First-principles data

Compound & Space group & Case & Theory & Remark & Result & experimental value \\
\hline
CdVBr$_4$ & P2/m, no. 10 & - & DFT-r2SCAN & - & highest magnetic moment on any atom 2.57 μB; saturation magnetisation μ_0M_s 0.00 T; energy advantage of parallel spin alignment over the best alternative arrangement -4 meV per magnetic atom & - \\
AlAsO$_4$ & P2/c, no. 13 & - & DFT-PBE & - & heat of formation -1.88 eV/atom & AlAsO4 (P3121): formation enthalpy -1431.1 kJ/mol (298.15 K) \\
TbCuZn & Imm2, no. 44 & - & DFT-PBE & 4f moments left out & net magnetization 0.00 Bohr magnetons per atom & - \\
MgSiN2 & P41212 & - & DFT-HSE06 & - & calculated minimum direct band gap 4.94 eV & MgSiN2 (Pna21): smallest direct gap 6.35 eV (film, optical transmittance) \\
Mn3Ru & Fm-3m & - & DFT-r2SCAN & - & net magnetization 1.05 Bohr magnetons per atom & - \\
CoVO$_4$ & Cmcm, no. 63 & temperature: 1200 & PET-MAD corrected by r2SCAN+U & - & linear thermal expansivity α averaged over 300–1200 K in molecular dynamics with a DFT-corrected ML force field 7.8 10⁻⁶/K; highest minus lowest linear CTE along the crystallographic axes (300 to 1200 K, molecular dynamics with a DFT-corrected force field) 4.8 10⁻⁶/K; magnitude of the mean CLTE, 300 K to 1200 K 7.8 10⁻⁶/K & - \\
Gd$_3$Cu$_3$Sb$_4$ & I$\bar{4}$3d, no. 220 & - & DFT-r2SCAN & - & V/N 22.2 A^3/atom & - \\
AgFe$_3$O$_6$ & R3, no. 146 & - & DFT-r2SCAN & - & V/N 10.4 A^3/atom & - \\
Mn3Co5NiGe3 & Imm2 & - & DFT-r2SCAN & - & ρ 8.74 g/cc; E$_{hull}$ (compound itself excluded from the hull) -16 meV/atom; cohesive energy (E$_{coh}$) 4.43 eV/atom; DOS at the Fermi level 0.23 per eV per atom & - \\
RbAsS2 & R-3m, rhombohedral & - & DFT-r2SCAN & - & heat of formation -0.57 eV/atom & - \\
PbZr$_5$Te$_3$Se & P3m1, no. 156 & - & DFT-r2SCAN & - & E-modulus 134 GPa & - \\
CaMnTc2O6 & R3 & - & DFT-HSE06 & - & heat of formation -1.98 eV/atom & - \\
Rb$_3$As$_7$ & Cm, no. 8 & - & HSEsol & - & heat of formation -0.36 eV/atom & - \\
Eu$_3$Cu$_2$P$_2$N & I4/mmm, no. 139 & - & DFT-r2SCAN & the magnetic order is undecided & highest magnetic moment on any atom 6.70 μB; saturation magnetisation μ_0M_s 1.59 T; abs(P(E$_F$)) 93 %; energy advantage of parallel spin alignment over the best alternative arrangement 2 meV per magnetic atom & - \\
NaCrO$_2$ & I$\bar{4}$, no. 82 & start: HSE06 & derived from spin-polarised G0W0 from HSE06 & - & G₀W₀ quasiparticle gap opening relative to HSE06 0.55 eV & - \\
La$_2$TmMg & P4/mmm, no. 123 & - & DFT-PBE & - & V/N 32.2 A^3/atom & - \\